First-principles data

Calculations on an ultrathin sheet of GeBiSbS4 (biaxial in-plane strain ε = +0.8%) with PW91 (remark: doubtful) yield an electron affinity (EA) of 5.91 eV.
Calculations on MnNiP2S6 in C2, #5 with DFT (PBE) (remark: doubtful) yield an electron effective mass m* of 1.22 m_e.
With SevenNet-l3i5 (machine-learned potential), we obtain for MgZn4O5 in P63mc, #186 a heat of formation of -1.68 eV atom⁻¹.
In experiments on Sn (I41/amd), the volume is 27.06 Å³/atom (298 K, diffraction). With GFN1-xTB (tight binding), we obtain for hexagonal close-packed Sn a V/N of 20.0 A^3/atom.
Calculations on RbB3C5 in Amm2, #38 with DFT (r2SCAN) yield a density of electronic states g(E) within roughly 0.2 eV on either side of the Fermi level of 0.170 states/eV per atom.
In experiments on unstrained Li2GeO3 (Cmc21), the volume is 10.66 Å³/atom (diffraction). Calculations on Li2GeO3 in Cmc21, #36 ((010) plane strained biaxially by -0.5%) with rigid-ion Morse (force field) yield a V/N of 10.9 A^3/atom.
Calculations on an ultrathin sheet of WReSe3Te with DFT (LDA) (remark: doubtful) yield a work function of 4.63 eV.
When SiC (phase not stated) is measured, the shear modulus is 179 GPa (ceramic, armour-grade tile, density 3.152 g/cm3, ultrasonic). When SiC (α, P63mc) is measured, the Young's modulus is 390 GPa (ceramic, sintered). Calculations on 2H-SiC in P63mc with DFT (r2SCAN) yield a G_VRH of 202.4 GPa, a Young's modulus (Voigt–Reuss–Hill average) of 468.5 GPa, a C11 of 535.5 GPa, a C12 of 106.0 GPa and a C13 of 47.45 GPa.